Simulation summary

GGA-PBE gives rhombohedral Al4C3 (-2% axial strain in the [0001] direction) an average lateral strain of 0.258 %. DFT-LDA gives ZB InP (-4.5% (001) biaxial strain) a mean atomic volume of 23.8 Å^3/atom. Measurements on unstrained InP (F-43m) find a volume of 25.41 Å³/atom (diffraction). PW91 gives NbO8Ti3 [No. 25] (-1.2% (010) biaxial strain) (remark: doubtful) a DOS within ~0.4 eV of EF of 0.323 states/eV per atom. r²SCAN gives Co2FeSn3 [No. 65] a calculated electronic band gap of 0.00 eV. PET-OMat-S (machine-learned potential) gives GeSiCSn [R3m] (remark: doubtful: it includes the strain energy of another functional's geometry) a ΔHf of 0.45 eV atom⁻¹. GGA-PBEsol gives Sc2TaNbAg4 [Pmm2] a ΔHf of 0.11 eV atom⁻¹. GGA-PBE gives Co2MnNi4Pt [No. 25] a calculated electronic band gap of 0.00 eV. GGA-PBEsol gives Al2FeLaO6 [No. 123] (remark: not the ground state) a ΔHf of -2.48 eV atom⁻¹. MACE-MPA-0+D3(BJ) (machine-learned potential) predicts that Al5GaN6 [No. 155] (remark: without LO-TO splitting) has a highest phonon wavenumber at q = 0 (without LO–TO splitting) of 741 cm⁻¹. GGA-PBEsol predicts that ordered Zr0.5Ti0.5O2 [No. 13] (+2% biaxial strain in (010), no Poisson relaxation) has an energy difference ΔE with respect to the unstrained lattice of 11.26 meV atom⁻¹ and an average of the two in-plane principal stresses (tension taken as positive) of 7.224 GPa. optB86b-vdW predicts that Pb2NbZrO6 [Fm-3m] (+1.5% uniaxial strain along [110]) has a calculated electronic band gap of 0.00 eV. PBE0@PBE predicts that orthorhombic GeS [No. 62] (+1% (100) biaxial strain) has a calculated minimum direct energy gap of 2.611 eV. Measurements on unstrained GeS (Pnma) find a smallest direct gap of 1.59 eV (single crystal, 295 K, photoreflectance). GGA-PBEsol gives Cu4ScY3 [No. 229] (+3% (001) biaxial strain) a calculated electronic band gap of 0.00 eV. SCAN predicts that ordered Mg0.8Zn0.2S0.4Te0.6 [No. 8] (constrained to the Cd4ZnS2Te3 lattice) (remark: doubtful) has an average electron effective mass of 0.18 m_e. SevenNet-l3i5+D3(BJ) (machine-learned potential) gives CdZn3O4 [Amm2] (+1.5% biaxial strain in the (001) plane) a mean atomic volume of 13.3 Å^3/atom. GGA-PBEsol predicts that CuAu-ordered In0.5Ga0.5P [No. 115] has a calculated minimum direct energy gap of 0.906 eV. Measurements on In0.5Ga0.5P (alloy, F-43m) find a band gap of 1.9 eV (298 K, direct, random alloy (disordered Ga/In)). GGA-PBE gives SrZrO3 [Imma] a D_calc of 5.302 g/cm³, an average nearest-neighbor distance of 2.193 Å, a unit cell dimension a of 5.869 Å, a b-axis lattice constant of 8.239 Å, a unit cell dimension c of 5.876 Å and a ⟨d⟩ from the Zr site to its 6 NNs of 2.111 Å. As measured, SrZrO3 (Pnma) has a density of 5.48 g/cm³. SevenNet-0+D3(BJ) (machine-learned potential) gives N2OTi2 [No. 36] (-3% (100) biaxial strain) a mean atomic volume of 14.7 Å^3/atom. GGA-PBEsol gives a sheet of V2Se3Te a maximum site-projected spin moment of 0.910 μ_B. PET-OMAD-S (machine-learned potential) gives Li5In4 [P-3m1] (+1.6% uniaxial strain along [11-20]) an energy difference ΔE with respect to the unstrained lattice of 0.610 meV atom⁻¹ and a uniaxial stress σ (positive in tension) of 0.667 GPa. GGA-PBE gives FH2Sc [No. 123] an average electron effective mass of 1.05 m_e. LAK gives C3Nb4Ta2 [No. 164] (+1.5% axial strain in the [1-100] direction) (remark: doubtful) a DOS within ~0.2 eV of EF of 0.250 states/eV per atom. rev-vdW-DF2 predicts that ordered Sn0.25Ge0.75Se0.5Te0.5 [No. 6] (-1% (001) biaxial strain) has an energy difference ΔE with respect to the unstrained lattice of 1.939 meV atom⁻¹ and an average of the two in-plane principal stresses (tension taken as positive) of -1.072 GPa. GGA-PBEsol predicts that Hg2Sb2Te5 [No. 156] (P3m1 ordering, 43% unlike pairs) has a D_calc of 8.087 g/cm³ and an average nearest-neighbor distance of 2.994 Å.